We ran HSE06 hybrid DFT on Y2HfGeO7 (space group No. 8) and found that its calculated band gap E_g is 6.00 eV.

When NiFe (space group No. 12) (+1.5% biaxial (100) strain at constant perpendicular cell length) is calculated with DFT (PBEsol), the net magnetization is 1.66 μB/atom. Experimentally, unstrained Fe0.5Ni0.5 (alloy, Fm-3m) has a saturation moment per atom of 1.65 μB (magnetisation).

We ran MACE-MPA-0 (machine-learned potential) on ScZnAlO4 (space group No. 160) and found that its G_H is 67.23 GPa, its E_VRH is 178.4 GPa, its C11 is 270.1 GPa, its C12 is 125.0 GPa, its C13 is 118.9 GPa and its C33 is 276.3 GPa.

We ran DFT (PBEsol) on RbScNb2O6 (space group No. 121) and found that its D_calc is 5.614 g/cm^3, its ⟨d_NN⟩ is 2.113 Å, its lattice parameter a is 5.523 Å, its lattice constant c is 7.994 Å and its mean distance between the niobium site and the 6 closest atoms is 2.036 Å.

We ran MACE-MPA-0 (machine-learned potential) on AlNbO4 (space group No. 88) and found that its mean atomic volume is 10.1 Å³/atom.

We ran DFT (PBE) on BaAgFeAs2 (space group No. 22) and found that its mean atomic volume is 23.2 Å³/atom.

When Al2BAs3 (space group No. 156) is calculated with CHGNet 0.3.0 (machine-learned potential), the G_H is 12.16 GPa, the E_VRH is 34.27 GPa, the C11 is 74.79 GPa, the C12 is 51.90 GPa, the C13 is 54.46 GPa and the C33 is 109.7 GPa.

We ran DFT (PBEsol) on Pb2TiSnO6 (space group No. 123) (ordered P4/mmm structure with 67% unlike-atom pairs) and found that its calculated band gap E_g is 2.29 eV.